Calculated properties

Task: estimate the rVV10 result for C7H8Te (space group #4).
Answer: calculated E_g 2.53 eV

Q: What does DD-RSH-CAM give for In3GaAl2N6 (space group Cm)?
A: The calculated E_g is 2.06 eV.

Task: estimate the DFT-r2SCAN result for the Co-Fe-Cu compound Co10FeCu (space group #8).
Answer: calculated E_g 0.00 eV

Q: What does r2SCAN-L give for B7NP6 (space group I-4m2) (+1.5% biaxial strain in the (001) plane)?
A: The calculated E_g is 0.78 eV.

Task: estimate the DFT-HSE06 result for Cs2Rb2TeSe (space group #15) (chemically ordered, Imm2).
Answer: calculated E_g 2.65 eV

Q: What does DFT-HSE06 give for tin lead silicide (SnPb2Si13) (space group #111) ((001) in-plane biaxial strain of +1.2%)?
A: The calculated E_g is 0.37 eV.

Q: What does HSE06+D3 give for β-tellurium dioxide (pressure: 8 GPa)?
A: The calculated E_g is 3.26 eV.
When TeO2 (Pbca) at ambient pressure is measured, the optical gap is 3.7 eV (optical absorption).

Q: What does SG4 give for the V-Cr compound V3Cr4 (space group #148) (+1% uniaxial strain parallel to [0001])?
A: The calculated E_g is 0.00 eV.

Q: What does r2SCAN+rVV10 give for the Zr-Co-Zn compound Zr2CoZn (space group #123) (fixed Ti2CoZn cell)?
A: The calculated E_g is 0.00 eV.

Q: What does DFT-r2SCAN give for Ga7P2Bi2Sb3 (space group R3m) (at 6 GPa)?
A: The calculated E_g is 0.00 eV.

Task: estimate the DSH result for PbSiO4 (space group #216).
Answer: calculated E_g 5.94 eV

Q: What does DFT-HSE06 give for sulvanite-type copper niobium sulfide?
A: The calculated E_g is 2.65 eV.